Simulation summary

| Formula | Symmetry | System | expt. | Theory | Remark | Result |
|---|---|---|---|---|---|---|
| C₂₂H₁₈B₂ | #14 | pressure: 8 GPa | C22H18B2 (P21/c) at ambient pressure: volume = 9.31 Å³/atom (108 K, diffraction) | r²SCAN+D3(BJ) | - | volume 7.0 Å³/atom |
| Lu₃Fe₂Co₆Ni | #166 | - | - | PET-OMat-S (machine-learned potential) | without LO-TO splitting | highest zone-center phonon frequency 294 cm-1 |
| S | #221 | - | S (orthorhombic, Fddd): bulk modulus = 7.7 GPa | DFT-r2SCAN | - | bulk modulus 92 GPa |
| D022 VAl₃ | #139 | +2.4% shear, axes [100] and [001] | - | optB88-vdW | - | reflectance at 589 nm 55.13 %; refractive index at 589 nm 5.247; extinction coefficient at 589 nm 2.784; refractive index at 193 nm 0.839; extinction coefficient at 193 nm 3.116 |
| ScIn2S4 | Imma | - | - | DFT-r2SCAN | - | formation energy -1.18 eV/atom |
| Bi2Mo2O7 | Fd-3m | - | - | PET-OMat-S (machine-learned potential) | - | volume 13.6 Å³/atom |
| SrGe2I6 | C2/m | +2% biaxial strain in the (001) plane | - | DFT-HSE06 | - | calculated band gap 2.89 eV |
| ordered Mg₀.₂₅Cd₀.₇₅Te | #115 | - | - | r²SCANh | - | calculated band gap 2.15 eV |
| LaMoN₃ | #11 | under biaxial strain of +2% in the (001) plane | - | CHGNet 0.3.0 (machine-learned potential) | - | volume 17.1 Å³/atom |
| MnGe₄Se₅ | #79 | - | - | N12 | not the ground state | hole mass (harmonic mean over directions) 0.381 m_e; elastic constant C11 106.9 GPa; elastic constant C12 11.22 GPa; elastic constant C13 1.42 GPa; elastic constant C33 63.01 GPa; elastic constant C44 -110.2 GPa |
| IrNi₅ | #189 | +1.5% equibiaxial strain in (0001), other strain components zero | - | DFT (LDA) | - | density of states within about 0.2 eV of the Fermi level 1.707 states/eV per atom; spin polarisation near the Fermi level -47.31 %; largest spin moment on one atom 0.681 μB; magnetocrystalline anisotropy (positive for an easy axis) 0.440 meV/atom; magnetocrystalline anisotropy per volume (positive for an easy axis) 6.343 MJ/m³; orbital moment of the most magnetic element 0.010 μB |
| CrRu₂ | #12 | - | - | DFT-r2SCAN | - | shortest distance from Ru to its first shell of neighbours 2.547 Å; longest distance from Ru to its first shell of neighbours 2.718 Å |
| WRh2Al | P4/mmm | +2% biaxial strain in the (100) plane, other dimensions held | - | DFT-PBEsol | - | density of states within about 0.2 eV of the Fermi level 0.359 states/eV per atom; mean Fermi velocity 5.465 10⁵ m/s; energy relative to the unstrained cell 19.59 meV/atom; mean in-plane stress, positive in tension 11.00 GPa |
| CrBrI₂ | #38 | - | - | DFT-HSE06 | not the ground state; doubtful: it includes the strain energy of another functional's geometry | formation energy -0.87 eV/atom |
| Ru₆CoSi₇ | #123 | - | - | DFT-r2SCAN | - | density of states within about 0.4 eV of the Fermi level 0.226 states/eV per atom; shear modulus (Hill average) 102.5 GPa; Young's modulus (Hill average) 273.5 GPa; elastic constant C11 507.4 GPa; elastic constant C12 161.8 GPa; elastic constant C13 151.7 GPa |
| Be₃ZnSTe₃ | #160 | - | - | PET-OMat-S (machine-learned potential) | - | shear modulus (Hill average) 36.04 GPa; Young's modulus (Hill average) 89.28 GPa; elastic constant C11 109.0 GPa; elastic constant C12 31.64 GPa; elastic constant C13 27.99 GPa; elastic constant C33 119.0 GPa |
| Mn2Pd5Co | P3m1 | - | - | DFT-PBEsol | - | density of states within about 0.2 eV of the Fermi level 1.150 states/eV per atom; spin polarisation near the Fermi level 0.87 %; largest spin moment on one atom 3.678 μB |
| Pb₇SnSe₈ | #225 | - | - | DFT-PBEsol | - | volume 28.1 Å³/atom |
| HfRu₂Cu | #123 | - | - | DFT-r2SCAN | - | lattice constant a 3.916 Å; lattice constant c 3.800 Å; density 12.66 g/cm³; mean distance to the nearest neighbour 2.728 Å; shortest distance from Ru to its first shell of neighbours 2.728 Å; longest distance from Ru to its first shell of neighbours 2.769 Å |
| Zr₃Co₂Ga₃ | #189 | +2.25% shear, axes [1-100] and [0001] | - | CHGNet 0.3.0 (machine-learned potential) | - | energy relative to the unstrained cell 0.353 meV/atom; shear stress 0.338 GPa |
| Ca₃TiAl₂O₉ | #164 | - | - | DFT-PBEsol | - | density of states within about 0.4 eV of the Fermi level 0.468 states/eV per atom |
| SnNi₃S₄ | #215 | - | - | DFT (LDA) | - | volume 15.8 Å³/atom |
| CoPt₄Ni₃Si₄ | #6 | - | - | DFT-r2SCAN | - | density of states within about 0.4 eV of the Fermi level 0.288 states/eV per atom |
| Li₄Nb₄SO₇ | #8 | +2.25% equibiaxial strain in (001), other strain components zero | - | DFT-r2SCAN | - | mean distance to the nearest neighbour 2.116 Å; shortest distance from Nb to its first shell of neighbours 2.104 Å; longest distance from Nb to its first shell of neighbours 2.451 Å |